Simulation summary

[PBEsol] Pb₂SnSe₃ (I4/mmm, tetragonal): calculated band gap = 0.00 eV [experimental value: Pb2SnSe3 (alloy, Fm-3m): band gap = 0.1 eV (film, doped, 2 K, infrared Landau-level magneto-spectroscopy)]